Calculated properties

GdSiO (space group C2/m), uniaxial strain ∥ [11$\bar{2}$0]: -1% | r2SCANh | volume per atom 18 A^3/atom
Ga$_3$NO$_3$ (space group R$\bar{3}$m), lattice fixed to that of Al$_3$NO$_3$ | PBEsol | calculated minimum direct band gap 2.641 eV
Ca3GeO (space group Imma), +2.25% biaxial strain in the (001) plane | vdW-DF-cx | volume per atom 21 A^3/atom; vs experiment: unstrained Ca3GeO (Pm-3m): volume 21.14 Å³/atom (diffraction)
HP1-silicon(IV) sulfide, P = 8 GPa | LDA (remark: without LO-TO splitting) | highest optical phonon frequency at Γ 606 cm-1; vs experiment: SiS2 (bulk chain structure of edge-sharing tetrahedra, Ibam) at ambient pressure: highest zone-centre phonon 630 cm⁻¹ (Raman)
PbSiS4 (space group No. 82) | PBEsol | bulk modulus 16 GPa
Al$_2$RuW (space group P4/mmm) | r2SCAN | basal-plane resistivity scaling figure of merit (ρ$_{0λ}$) 6.301 10⁻¹⁶ Ω m² | (ρλ)_c 16.84 10⁻¹⁶ Ω m²
SrSnO$_3$ (strontium tin oxide) (space group Cmcm), uniaxial strain ∥ [100]: +1.6% | PBEsol | total (electronic + ionic) dielectric constant 13; vs experiment: unstrained SrSnO3 (perovskite, Pnma): static permittivity 18 (ceramic, 293 K, at 1 MHz)
ThCdF$_6$ (space group Fm$\bar{3}$m) | HISS (remark: without LO-TO splitting) | highest optical phonon frequency at Γ 597 cm-1